Simulation summary

crystal  space group  system  theory  remark  computed Eg [eV]  observed
CsCu2Cl3  Cmcm  -  HSEsol  -  3.58  CsCu2Cl3 (Cmcm): optical gap 4.33 eV (film, 90 K, optical absorption)
tetragonal CaSc2Si2  P4mm, tetragonal  -  GW (G₀W₀@PBEsol)  -  0.66  -
SnZnO2  P4mm  -  HSEsol  -  2.24  -
trigonal PbGe2C3  P3m1, trigonal  on the lattice of PbSi2C3  HSE  doubtful: the pseudopotential, basis or grid may have caused an error  1.59  -
monoclinic NbSb2  C2/m, monoclinic  -1.6% biaxial strain in the (010) plane  r²SCAN  -  0.00  -
3C-GeC  -  -  GW (G₀W₀@PBE)  -  2.31  -
trigonal Y2Al5BN8  P3m1, trigonal  at 6 GPa  GGA-PBEsol  -  1.63  -
rhombohedral SnGeSe2  R-3m, rhombohedral  -  HSE03  doubtful: the step to a band edge, which was taken from another method's bands, may not hold here  0.00  -
orthorhombic RuCoPtNi  Pmmm, orthorhombic  -  MS2  -  0.00  -
cubic LiH  Fm-3m, cubic  +3% uniaxial strain along [110], other dimensions held  GW (G₀W₀@PBE)  -  4.71  -
trigonal CdZnS2  P3m1, trigonal  +3% biaxial strain in the (10-10) plane, other dimensions held  RPBE  -  1.29  -
otavite (CdCO3)  R-3c, rhombohedral  -2.4% biaxial strain in the (10-10) plane  HSE06@PBE  -  4.45  -